Calculated properties

We ran LDA on ScTaO2 (scandium tantalum oxide) (R3m, #160) (fixed ScTaN2 cell) and found that its DOS near EF (about ±0.2 eV) is 0.524 states/eV per atom and its average band velocity magnitude at EF is 2.733 10⁵ m/s.
When Ga3Al3P2Bi4 (P3m1) is calculated with PBEsol, the bulk modulus K is 50 GPa.
When CaCo2Ge2 (calcium cobalt germanide) (I4/mmm, #139) (fixed BaCo2Ge2 cell) is calculated with HSEsol, the lowest ω_opt(Γ) (< 0 if imaginary) is 91.29 1/cm.
We ran MS-PBEl on fluorite-type tin(IV) oxide and found that its V/N is 11 A^3/atom. When SnO2 (P42/mnm) is measured, the volume is 11.97 Å³/atom (diffraction).
We ran PBEsol on ScHfN2 (scandium hafnium nitride) (P4/mmm, #123) and found that its resistivity ρ at 300 K is 9 μΩ-cm.
When Ga3Al4P6As (R3m, #160) is calculated with r²SCAN, the directionally averaged hole effective mass (harmonic mean) is 0.297 m_0.
When AsSCl (P21/m, #11) is calculated with PBEsol+D3, the V/N is 22 A^3/atom.
We ran HSE06 on spinel cadmium indium oxide (+2.4% (111) biaxial strain) and found that its lowest ω_opt(Γ) (< 0 if imaginary) is 88.39 1/cm.
When intermetallic CaMgAgEu (F-43m, #216) is calculated with PET-OMat-S (machine-learned potential) (remark: not the ground state), the VRH shear modulus G is 13.67 GPa, the Young's modulus (Voigt–Reuss–Hill average) is 35.36 GPa, the C11 is 38.82 GPa, the C12 is 23.34 GPa, the C44 is 20.01 GPa and the VRH Poisson's ratio is 0.293.
We ran PBEsol on GaAl5P6 (gallium aluminum phosphide) (C222, #21) and found that its V/N is 20 A^3/atom.
We ran HSE06 on Ga7P3As2Sb2 (R3m, #160) and found that its me* is 0.09 m_0.
We ran PET-OMAD-S (machine-learned potential) on pyrite-type MgSe2 and found that its VRH shear modulus G is 27.39 GPa, its Young's modulus (Voigt–Reuss–Hill average) is 69.68 GPa, its C11 is 91.13 GPa, its C12 is 30.78 GPa, its C44 is 25.68 GPa and its VRH Poisson's ratio is 0.272.